DFT results

When AlB2-type chromium diboride (+1% [0001] uniaxial strain) is calculated with SevenNet-l3i5 (machine-learned potential), the volume per atom is 7.7 A^3/atom. Experimentally, unstrained CrB2 (P6/mmm) has a volume of 7.82 Å³/atom (diffraction). When CaAgAs2 (space group P4/nmm) is calculated with HSE (remark: doubtful: it relaxed to a cell whose proportions differ from the given one's by over 8%), the volume per atom is 21.9 A^3/atom. We ran r²SCAN on BCaNPd (space group P4/nmm, No. 129) and found that its volume per atom is 13.5 A^3/atom. When InAlWO6 (space group P-31c) is calculated with GGA-PBEsol, the volume per atom is 11.0 A^3/atom. We ran GGA-PBEsol on BrLaNb2NiO7 (space group P4/mmm, No. 123) and found that its volume per atom is 14.4 A^3/atom. We ran HSE on Al4Ni2TiW (space group Pmm2, No. 25) and found that its volume per atom is 13.8 A^3/atom. When Na6PNbS8 (space group P-4m2) is calculated with GGA-PBEsol, the volume per atom is 39.8 A^3/atom. We ran MS1 on AlCr4Mo (space group F-43m, No. 216) (+1.5% [110] uniaxial strain) and found that its volume per atom is 12.6 A^3/atom. We ran r2SCAN+rVV10 on Mo2S8TaZr (space group Pmm2, No. 25) ((010) plane strained biaxially by +2%) and found that its volume per atom is 20.1 A^3/atom. We ran r²SCAN on lanthanum trihydride (space group P63/mmc, No. 194) and found that its volume per atom is 12.3 A^3/atom. We ran HSE on VMo3 (space group Fm-3m) (at 5 GPa) and found that its volume per atom is 14.5 A^3/atom. When silane (space group I-43m, No. 217) ((111) plane strained biaxially by -1.6%) is calculated with HSE06+D3 (remark: doubtful: two programs disagree under rVV10), the volume per atom is 13.7 A^3/atom.